DFT results

RuRhAl2 [Fm-3m] by PET-MAD-S 1.6 (machine-learned potential) → cell volume per atom 13 Å3/atom
tetragonal Cd<sub>4</sub>SnS<sub>3</sub>Te<sub>2</sub> [No. 107] by PBE → cell volume per atom 25 Å3/atom
Mo4N3 [I4/mmm] by SevenNet-0 (machine-learned potential) → cell volume per atom 11 Å3/atom
orthorhombic TaTiWMo [No. 59] by MACE-MPA-0 (machine-learned potential) → cell volume per atom 16 Å3/atom
MgZnO2 [R-3m], -2.4% biaxial strain in the (0001) plane by rigid-ion Morse (force field) → cell volume per atom 9 Å3/atom
cubic Mg<sub>3</sub>Ru<sub>2</sub> [No. 213], (001) biaxial strain, ε = +1% by PET-OMAD-S (machine-learned potential) → cell volume per atom 16 Å3/atom [experiment: unstrained Mg3Ru2 (P4132): volume = 16.68 Å³/atom (293 K, diffraction)]
ScAlN2 [R-3m], +3.6% biaxial strain in the (10-10) plane by PBE → cell volume per atom 11 Å3/atom
trigonal GaAl<sub>3</sub>B<sub>2</sub>N<sub>6</sub> [No. 156] by PET-MAD-S 1.6 (machine-learned potential) → cell volume per atom 9 Å3/atom
orthorhombic MnZnO<sub>2</sub> [No. 26], (001) biaxial strain, ε = -3% by rigid-ion Morse (force field) → cell volume per atom 12 Å3/atom
rhombohedral CdZnSi<sub>2</sub>O<sub>6</sub> [No. 146] by PET-OMAD-S (machine-learned potential) → cell volume per atom 10 Å3/atom
orthorhombic Ti<sub>2</sub>IrNiSi<sub>2</sub> [No. 31], (100) biaxial strain, ε = +3% by CHGNet 0.3.0 (machine-learned potential) → cell volume per atom 14 Å3/atom
trigonal Pb<sub>2</sub>SeTe [No. 156] by MACE-MPA-0 (machine-learned potential) → cell volume per atom 41 Å3/atom